Simulation summary

Calculations on ordered Sn₀.₂₅Ge₀.₆₂₅Si₀.₁₂₅ (No. 156) with PBEsol yield a mean atomic volume of 25.3 Å3/atom.
With PBEsol, we obtain for Fe2 Mn1 Ni3 (No. 47) (-3.6% biaxial strain in the (100) plane) a mean atomic volume of 10.2 Å3/atom.
With LDA, we obtain for AgBr (F-43m) a calculated band gap of 0.84 eV. Experimentally, AgBr (Fm-3m) has a band gap of 2.5 eV (powder, UV-vis diffuse reflectance).
Calculations on ordered Ge₀.₇₅Si₀.₂₅ (No. 164) (-1% biaxial strain in the (11-20) plane) with Tersoff (force field) yield an E(ε) − E(0) of 2.538 meV per atom and an average in-plane stress (tensile positive) of -1.883 GPa.
With LDA, we obtain for Al1 Ga2 N3 (No. 156) a G_Hill of 116.6 GPa, an E_Hill of 294.2 GPa, an elastic constant C11 of 376.9 GPa, an elastic constant C12 of 140.4 GPa and an elastic constant C13 of 103.9 GPa.
With SevenNet-0 (machine-learned potential), we obtain for Al2 Ir1 Pt1 (No. 123) (remark: without LO-TO splitting) a highest-frequency Γ mode without LO–TO splitting of 388 cm⁻¹.
Calculations on Ge2Si2C (R3m) (-3% biaxial strain in the (0001) plane, other dimensions held) with optB86b-vdW yield a calculated band gap of 0.00 eV.
Calculations on Co1 Ni1 Si4 (No. 123) (-1% uniaxial strain along [001]) with PET-OMat-S (machine-learned potential) (remark: without LO-TO splitting) yield a highest-frequency Γ mode without LO–TO splitting of 391 cm⁻¹.
Calculations on Pt3 Sb1 Sn1 Zn3 (No. 25) (+1.5% biaxial strain in the (100) plane, other dimensions held) with PET-MAD-S 1.6 (machine-learned potential) (remark: doubtful: it relaxed to a cell whose proportions differ from the given one's by over 8%) yield an E(ε) − E(0) of 4.854 meV per atom and an average in-plane stress (tensile positive) of 2.842 GPa.
Calculations on Al2 O2 Se1 (No. 139) with LDA yield a D(E) averaged from about 0.2 eV below to about 0.2 eV above EF of 0.133 states/eV per atom.
Calculations on Al2 Se3 (No. 169) with vdW-DF-cx (remark: doubtful: it includes the strain energy of another functional's geometry) yield a heat of formation of -0.87 eV atom⁻¹. As measured, Al2 Se3 (phase not stated) has a formation enthalpy of -135 kcal/mol (298 K).
With PBE, we obtain for Cs2LiInI6 (P4/mmm) a heat of formation of -1.16 eV atom⁻¹.
With PBEsol, we obtain for Ge2 Ni1 Pt1 (No. 31) (-2% uniaxial strain along [010]) a lattice constant a of 3.649 Å, a lattice parameter b of 5.385 Å, a cell parameter along the c axis of 5.974 Å, a ρ_calc of 11.29 g/cm^3, a ⟨dNN⟩ of 2.417 Å and a minimum first-shell distance around Pt of 2.401 Å.
Calculations on Hf1 O2 (No. 29) with GW (G0W0@PBE) yield a calculated lowest direct band-gap energy E_dir of 6.295 eV. As measured, Hf1 O2 (phase not stated) has a smallest direct gap of 5.9 eV.
With PBE, we obtain for ordered PtGe₀.₃₇₅Si₀.₆₂₅ (No. 6) a D(E) averaged from about 0.4 eV below to about 0.4 eV above EF of 0.251 states/eV per atom.
Calculations on O9 Te1 W2 (No. 65) (+3% shear strain between [100] and [001]) with LDA yield a mh* (harmonic average over directions) of 1.681 mₑ.